First-principles data

Mg₅Y [No. 155] by PBEsol -> near-Fermi-level density of states (DOS, window half-width ≈ 0.4 eV) 0.632 states/eV per atom
Hf4C2SiGe [P-6m2], neutral Hf vacancy (site 2 of 2), 32-atom cell, from the pure elements by r2SCAN (remark: doubtful) -> energy of formation 4.46 eV
tetragonal lanthanum orthovanadate [No. 141], Ti atom occupying a vanadium lattice site, 1-in-6 replacement by HSE06 -> computed width of the largest electronic gap close to EF 4.130 eV, computed energy gap between occupied and unoccupied states 0.000 eV, cell spin magnetic moment 1 μB, highest spin moment of any atom 0.196 μB [lab value: undoped LaVO4 (monoclinic monazite, P21/c): band gap 3.4 eV (powder, 300 K, diffuse reflectance)]
Ni₆AuAg₃Sn₂ [No. 156] by PBEsol -> K0 135 GPa
TiSnGe₂O₈ [No. 71] by r2SCAN -> V/N 10.3 Å³ per atom
TaNbW2Se8 [P3m1], neutral Se vacancy (site 2 of 8), 36-atom cell, from the pure elements by HSE06 (remark: doubtful: it includes the strain energy of another functional's geometry) -> energy of formation 3.63 eV
Mo₂VO₆ [No. 136], neutral Mo-site vacancy, vs. pure elements, 36 atoms/cell by GAM (remark: doubtful: it includes the strain energy of another functional's geometry) -> energy of formation 1.06 eV
Ga4N3As [Cm] by HSE06 (remark: doubtful: it includes the strain energy of another functional's geometry) -> heat of formation -0.20 eV/atom
RhAl₃ [No. 194] by PBEsol+DMFT -> maximum PM-phase persistent d-shell moment 0.000 μB, max. d-shell μ_inst 1.109 μB, ratio of the quasiparticle effective mass to the band mass 1.016
UNI [No. 129] by BEEF-vdW -> highest spin moment of any atom 2.004 μB
LaRhPdP₂ [No. 129], (100) facet, t_film = 6.3 Å by r2SCAN -> near-Fermi-level density of states (DOS, window half-width ≈ 0.2 eV) 0.568 states/eV per atom
NaZr2VF11 [C2/m], Cl substituting for F (site 4 of 5), 1 in 22 by r2SCAN -> unit cell dimension a 9.337 Å, cell parameter along the b axis 6.756 Å, c-axis lattice parameter 7.783 Å, d_avg (doped site to nearest atom) 2.394 Å, lattice volume change on a per-atom basis 1.968 %
Ag₃Cu₄ [No. 1], neutral Ag-site vacancy (next to 5 Ag and 7 Cu), calculated in a cell of 35 atoms by WC -> near-Fermi-level density of states (DOS, window half-width ≈ 0.4 eV) 0.291 states/eV per atom
TiRhZn [No. 164] by PBEsol -> elastic stiffness constant C33 296.3 GPa, elastic stiffness constant C44 29.47 GPa, νH 0.378, longitudinal wave speed cL in a polycrystal 5.306 km s⁻¹, transverse sound velocity vt of the polycrystalline aggregate 2.352 km s⁻¹, Debye temperature derived from elastic moduli 326.6 K
MAX-phase Mo₂GaC, Ge atom occupying a Ga lattice site, 1-in-8 replacement by PBEsol -> near-Fermi-level density of states (DOS, window half-width ≈ 0.4 eV) 0.575 states/eV per atom
Ca₂MgPAs [No. 36], (010) facet, t_film = 7.9 Å by PBEsol -> electron affinity χ 2.25 eV
TiCo2Al, (100) film, about 9 Å thick (on the ordered crystal's own axes) by r2SCAN (remark: doubtful: the cells may be in different spin or electronic states, so their differences needn't come from the stated change) -> vacuum work function 4.43 eV
Ti₂Ir₂Co₂ZnGa [No. 115], W atom occupying a Ti lattice site (site 2 of 2), 1-in-8 replacement by r2SCAN -> near-Fermi-level density of states (DOS, window half-width ≈ 0.4 eV) 0.347 states/eV per atom, spin polarisation near the Fermi level 60.95 %, cell spin magnetic moment 6.38 μB, highest spin moment of any atom 1.269 μB
Zr2O2TeS [Imma] by MACE-MPA-0+D3(BJ) (machine-learned potential) -> V/N 17.2 Å³ per atom
HfSiTe (hafnium silicon telluride) [No. 129] by PBEsol -> near-Fermi-level density of states (DOS, window half-width ≈ 0.4 eV) 0.206 states/eV per atom
TiMo₃Ga₂C₂ [No. 156], (112̄0) facet, t_film = 7.6 Å by LDA -> vacuum work function 4.18 eV
WRu₁₂ [No. 204], (001) facet, t_film = 3.6 Å by HISS (remark: doubtful: it includes the strain energy of another functional's geometry) -> surface energy per unit area 2.96 J m-2
Sc₂Mn₂FeCo₃C₂ [No. 69] by r2SCAN -> total magnetic moment per atom 0.73 μ_B/atom
SrCa₈Bi₆ [No. 148] by PET-OMAD-S (machine-learned potential) -> heat of formation -0.88 eV/atom